Compound	Space group	Theory	Remark	Magnetic moment per atom [μB/atom]	experiment
MnFe4Si3	Amm2	r²SCAN	the magnetic order is undecided	1.3	MnFe4Si3 (alloy, P63/mcm): saturation moment per atom 0.9523 μB (20 K, vibrating-sample magnetometry)
BiC12Ti13	P3m1	PBEsol	-	0.0	-
TiO(SO4)	Pnma	r²SCAN	-	0.0	-
F22KrNb4	P-1	r2SCAN+rVV10	-	0.0	-
RbGaSe2	C2/c	r²SCAN	-	0.0	-
BCu2InS4	I-4	HSE06	-	0.0	-
Ba2Ca2Cl4FH7Sr2	Pmm2	r²SCAN	-	0.0	-
Cs2Cu3Se4	Ibam	r²SCAN	-	0.0	-
ordered Hf0.75Ti0.25	P63/mmc	r²SCAN	-	0.0	-
tungsten trioxide (WO3)	P63	r²SCAN	-	0.0	-
ordered SmGe0.5Si0.5	Amm2	r²SCAN	4f moments left out	0.0	-
MoN6Zr5	C2/m	r²SCAN	-	0.0	-
VO(AsO4)	P21/c	r2SCAN+rVV10	-	0.0	-
Rb6Li2Cu4Te3S3	Amm2	r²SCAN	-	0.0	-
HfO5Y2	Pnma	r²SCAN	-	0.0	-
BO5V3	P21212	HSE06	-	0.0	-